Calculated properties

Pt2GdB2C (#139) / DFT-r2SCAN / mass density 12.42 g/cm^3 / E_compound − E_competing phases 37 meV/atom / cohesive energy 6.59 eV per atom / DOS(EF) 0.35 per eV per atom
LaPt (Pmma), (110) surface / r2SCAN+rVV10 / work function φ 2.83 eV
delafossite copper aluminum dioxide (#166) / DFT-r2SCAN / ΔEf -2.29 eV per atom
GaAs, doped with 10^18.2 cm⁻³ Cd, grown at 900 °C with anion share 0.3 / VASP (PBEsol with hybrid band edges) / log10 p (cm^-3) 18.09 / common logarithm of the compensating charge per cubic centimetre 14.01 / supersaturation Δμ -0.265 eV
PtAg2F6 (#147) / DFT-r2SCAN / mass density 7.19 g/cm^3 / E_compound − E_competing phases -63 meV/atom / cohesive energy 3.31 eV per atom
Sn3NbTi4 (#162) / DFT-r2SCAN (remark: the magnetic order is undecided) / net spin moment 0.03 Bohr magnetons per atom
SnIrLa (#189) / DFT-r2SCAN / mass density 10.80 g/cm^3 / E_compound − E_competing phases -57 meV/atom / cohesive energy 5.66 eV per atom / DOS(EF) 0.70 per eV per atom
H in W with 20 ppm Ti at 280 °C / VASP (PBEsol) / Em 0.151 eV / trap binding energy Eb 0.294 eV / log10 of the effective diffusion coefficient in m² s⁻¹ -8.436
CaCuSb (P4/nmm) / DFT-r2SCAN / mean atomic volume 22.9 Å³/atom [measured: CaCuSb (P63/mmc): volume = 23.29 Å³/atom (diffraction)]
SnGeO3 (R-3) / G0W0@r2SCAN, before the exciton / one-shot GW bandgap before subtracting the exciton binding energy 3.85 eV
Li2SeO3 (#12) / DFT-HSE06 / theoretical lowest direct bandgap 5.79 eV
H|Si1Ge1|H at +0.27% strain with 19.35×10¹² holes per cm² / DFT-r2SCAN / bandgap Stark shift -46 meV / gate bias (VG) -1.76 V / CET 1.77 nm
MgCaSrAs2 (#36) / r2SCAN+rVV10 / mean atomic volume 26.2 Å³/atom
Sr8Mn8O21 (P2/m) / r2SCAN+U / largest site-resolved magnetic moment 3.24 μ_B / Js 0.00 T / energy by which FM order is favored over the best competing order -10 meV per magnetic atom
NdRhPb3 (I4mm) / a learned potential, on a structure that the potential relaxed and DFT didn't / volume of the MLFF-optimized structure without DFT optimization 26.09 Å³/atom / MLIP formation energy (MLIP-relaxed structure, no DFT relaxation) -0.286 eV per atom / machine-learned force field energy above the hull of competing phases (MLFF-optimised geometry, not optimised by DFT) 174 meV/atom
K2Na2Mg3H10 (I4/mmm) / DFT-r2SCAN / electronic contribution to the dielectric constant from r2SCAN 3.20